Simulation summary

* CaZn3Te4 (Amm2): GGA-PBE electron effective mass 0.12 m_0
* Ba2ZrTiO6 (barium zirconium titanium oxide) (P4/mmm, no. 123), -0.5% strain applied along the [001] axis: GGA-PBEsol (remark: doubtful) m_h* (harmonic average over directions) 1.181 m_0
* LiGaO2 (lithium gallium oxide) (P4/mmm, no. 123): PBE+D3 (remark: doubtful) electron effective mass 0.16 m_0
* BiSbSeTe2 (R3m, no. 160): r2SCAN+D3(BJ) theoretical band gap E_g 0.18 eV
* YAlSe3 (R-3c): PW91 (remark: doubtful: it includes the strain energy of another functional's geometry) total energy with respect to the Imma structure 25.05 meV atom⁻¹
* In2AsP (P-4m2), -2% uniaxial strain along [001]: PET-OMAD-S (machine-learned potential) lowest optical phonon frequency at Γ (imaginary shown as negative) 57.14 cm-1
* TaTiSi2 (tantalum titanium silicide) (Cmmm, no. 65), -3% isotropic strain within the (001) plane: RPBE near-Fermi-level density of states (DOS, window half-width ≈ 0.2 eV) 0.534 states/eV per atom, strain energy 16.82 meV atom⁻¹, average in-plane stress (tensile positive) -5.876 GPa
* InGa2AlO6 (indium gallium aluminum oxide) (R3, no. 146): GGA-PBEsol stiffness matrix element C33 314.3 GPa, stiffness matrix element C44 77.72 GPa, Poisson's ratio ν_H in the Hill approximation 0.309, v_L (polycrystal) 7.250 km s⁻¹, transverse elastic wave velocity in the polycrystal 3.811 km s⁻¹, θ_D^el 585.9 K
* RbAgCuBr4 (rubidium silver copper bromide) (P4_2/mmc, no. 131), -1% isotropic strain within the (100) plane: GGA-PBEsol theoretical band gap E_g 0.00 eV
* PtCu3 intermetallic (P4/mmm, no. 123): GGA-PBEsol near-Fermi-level density of states (DOS, window half-width ≈ 0.2 eV) 0.339 states/eV per atom, mean Fermi speed 8.040 10⁵ m/s
* fcc Cu: GGA-PBEsol stiffness matrix element C44 92.27 GPa [expt.: C44 75.4 GPa (at room temperature, by averaging published measurements, on single crystals)]
* Pr4V7Sn2Ge4 (praseodymium vanadium tin germanide) (C2/m, no. 12): GGA-PBE lattice parameter a 16.45 Å, unit-cell parameter b 4.380 Å, length of lattice vector c 11.64 Å, conventional unit cell angle β 121.2 degrees